First-principles data

| formula | symmetry | case | functional | remark | result | experiment |
|---|---|---|---|---|---|---|
| DyH3 | P63/mmc | - | PBEsol | - | atomic volume 9.2 A^3/atom | - |
| Ca2Pb2AsP | P4mm | - | HSE06 | - | bulk modulus 42 GPa | - |
| Ta3Ti3WIr5 | No. 35 | m/n superlattice, m = 1, n = 1 | HSE06 | - | density of states N(E) averaged over approximately E_F ± 0.4 eV 0.410 states/eV per atom | - |
| LiPd2 | No. 227 | - | r²SCAN | - | atomic volume 16.5 A^3/atom | - |
| Al2SeSBr2 | No. 6 | - | evGW0@r²SCAN | - | strong-absorption onset (α = 10 μm⁻¹) 6.389 eV; optical reflectance for 589 nm light 10.75 %; refractive index n (λ = 589 nm) 1.976; extinction coefficient κ (λ = 589 nm) 0.000; refractive index n (λ = 193 nm) 2.697; extinction coefficient κ (λ = 193 nm) 0.162 | - |
| CoIn2 | No. 140 | - | r²SCAN | doubtful | θ_D from elastic constants 313.7 K | - |
| Cu3AsSe2S2 | No. 111 | m/n superlattice, m = 2, n = 2 | PBEsol | - | E_f -0.17 eV/atom | - |
| 2H-YCuO2 | P63/mmc | - | RPA@r²SCAN | - | E_f -2.66 eV/atom | - |
| HfTiS4 | No. 164 | m/n superlattice, m = 3, n = 3 | HSE06+D3 | - | electron effective mass m* 0.91 m₀ | - |
| HfVTe4 | No. 164 | m/n superlattice, m = 1, n = 1 | LDA | - | C12 26.49 GPa; C13 26.38 GPa; C33 67.79 GPa; C44 27.40 GPa; polycrystalline Poisson's ratio ν (Hill average) 0.254 | - |
| TaIrRhZn | No. 119 | - | PBEsol+DMFT | - | largest persistent d-electron local moment in the paramagnet 0.048 Bohr magnetons; largest instantaneous d-electron local moment 1.188 Bohr magnetons; quasiparticle mass enhancement 1.029 | - |
| VCoSi | No. 194 | - | r²SCAN | - | atomic volume 11.6 A^3/atom | VCoSi (Pnma): volume = 12.23 Å³/atom (293 K, diffraction) |
| MnPd2Ge | Cmcm | - | MACE-MPA-0 (machine-learned potential) | - | bulk modulus 124 GPa | - |
| FeCoRuGe | No. 216 | m/n superlattice, m = 1, n = 1 | PBEsol | - | E_f -0.14 eV/atom | - |
| AgPtCu2 | No. 13 | m/n superlattice, m = 2, n = 2 | PBEsol | - | atomic volume 13.8 A^3/atom | - |
| BaSi2 | P6/mmm | - | rSCAN | - | density of states N(E) averaged over approximately E_F ± 0.4 eV 0.514 states/eV per atom | - |
| BaLiAgGa | No. 11 | m/n superlattice, m = 2, n = 2 | r²SCAN | - | density of states N(E) averaged over approximately E_F ± 0.4 eV 0.549 states/eV per atom | - |
| Ti2NbMo3 | No. 12 | - | PBEsol | - | atomic volume 15.8 A^3/atom | - |
| CaMg2Se3 | No. 164 | - | TASK | - | electron effective mass m* 0.47 m₀ | - |
| HfZrZnN | No. 12 | m/n superlattice, m = 2, n = 2 | HSE06 | - | calculated energy band gap 0.00 eV | - |
| Bi2TaNbO8 | No. 2 | m/n superlattice, m = 2, n = 2 | r²SCAN | - | density ρ 8.524 g/cm^3; avg. NN distance r_NN 2.003 Å; lattice constant a 5.273 Å; b 5.652 Å; unit-cell parameter c 10.78 Å; average distance from Ta to its 6 nearest neighbors 2.013 Å | - |
| NiSiGe | No. 123 | m/n superlattice, m = 2, n = 2 | LDA | - | E_f -0.35 eV/atom | - |
| SnGeSeTe | No. 160 | - | MACE-MPA-0 (machine-learned potential) | - | bulk modulus 28 GPa | - |
| Zr2TaAu | P4/mmm | - | vdW-DF3-opt1 | doubtful: it includes the strain energy of another functional's geometry | E_f -0.27 eV/atom | - |
| VCrPt2 | P4/mmm | 3 + 3 superlattice | MACE-MPA-0 (machine-learned potential) | - | atomic volume 14.3 A^3/atom | - |
| CuAgAlFeS4 | No. 3 | m/n superlattice, m = 2, n = 2 | PBEsol+DMFT | not the ground state | largest persistent d-electron local moment in the paramagnet 3.304 Bohr magnetons; largest instantaneous d-electron local moment 3.400 Bohr magnetons | - |
| CsNaZn2P2 | No. 99 | - | r²SCAN | - | atomic volume 24.4 A^3/atom | - |
| Sr2CdNBi | No. 123 | - | AM05 | - | density of states N(E) averaged over approximately E_F ± 0.4 eV 0.228 states/eV per atom | - |
| HfTiPd2Ni2Al2 | Pmn21 | 2 + 2 superlattice | PBEsol | - | atomic volume 14.3 A^3/atom | - |
| rhenium ditelluride | No. 194 | - | LDA | doubtful: it includes the strain energy of another functional's geometry | E_f 0.20 eV/atom | - |
| orthorhombic nickel germanide | - | - | HSE06 | doubtful: it includes the strain energy of another functional's geometry | E_f -0.34 eV/atom | - |
| body-centered cubic elemental silver | - | - | rSCAN | - | density of states N(E) averaged over approximately E_F ± 0.4 eV 0.267 states/eV per atom | - |